{"compound": "SnSi3O8", "space_group": "No. 156", "method": "rigid-ion Morse (force field)", "volume [Å³ per atom]": 19.6}
{"compound": "MoSeTe", "system": "two-dimensional crystal", "method": "LDA", "remark": "doubtful", "CBM depth below vacuum [eV]": 4.86}
{"compound": "zirconium scandium indium carbide (ZrScInC)", "space_group": "No. 187", "system": "biaxially strained by -2% in the (10-10) plane", "method": "r2SCAN", "cell parameter along the c axis [Å]": 14.80, "theoretical density [g/cm3]": 6.089, "average nearest-neighbor distance ⟨dNN⟩ [Å]": 2.486, "shortest Sc nearest-neighbour distance [Å]": 2.309, "longest Sc–X distance (X = first-shell neighbor) [Å]": 2.352, "perpendicular strain ε⊥ along the (10-10) normal [%]": 1.040}
{"compound": "orthorhombic tridymite (SiO2)", "space_group": "No. 20", "system": "+2% (001) biaxial strain, out-of-plane dimension fixed", "method": "PBE", "minimum optical phonon frequency ω_min at the Γ point (imaginary modes negative) [cm^-1]": 41.27}
{"compound": "In4PAs2Sb", "space_group": "No. 25", "method": "GFN1-xTB (tight binding)", "minimum optical phonon frequency ω_min at the Γ point (imaginary modes negative) [cm^-1]": -29.62}
{"compound": "gallium telluride (GaTe)", "system": "two-dimensional crystal", "method": "PBEsol+D3", "CBM depth below vacuum [eV]": 3.77}
{"compound": "ReO3-type WO3", "system": "+1.5% [111] uniaxial strain", "experiment": "unstrained WO3 (P21/c): density = 7.16 g/cm³ (specific gravity); unstrained WO3 (Pm-3m): a = 3.772 Å (powder)", "method": "PBE", "cell length a [Å]": 3.828, "theoretical density [g/cm3]": 6.864, "average nearest-neighbor distance ⟨dNN⟩ [Å]": 1.914, "shortest O nearest-neighbour distance [Å]": 1.914, "longest O–X distance (X = first-shell neighbor) [Å]": 1.914, "mean strain normal to the load axis [%]": -0.543}
{"compound": "YNb", "space_group": "Cm", "method": "MACE-MPA-0 (machine-learned potential)", "remark": "doubtful: it relaxed to a cell whose proportions differ from the given one's by over 8%", "E_form [eV/atom]": 0.26}
{"compound": "CuAl", "space_group": "P4/mmm", "experiment": "CuAl (C2/m): volume = 14.03 Å³/atom (diffraction)", "method": "r2SCAN", "volume [Å³ per atom]": 12.9}
{"compound": "yttrium nickel silicide (YNi2Si2)", "space_group": "No. 139", "system": "same cell size and shape as YPd2Si2", "method": "PBE", "electronic density of states near the Fermi level (within about 0.2 eV) [states/eV per atom]": 0.697}
{"compound": "TiSi2O6", "space_group": "No. 21", "system": "biaxially strained by +2% in the (001) plane", "method": "rigid-ion Morse (force field)", "strain energy [meV atom⁻¹]": 4.470, "average in-plane stress (tensile positive) [GPa]": 2.295}
{"compound": "Gd2PrRu intermetallic", "space_group": "No. 62", "method": "PBE+U", "cell length a [Å]": 7.390, "lattice parameter b [Å]": 9.566, "cell parameter along the c axis [Å]": 6.458}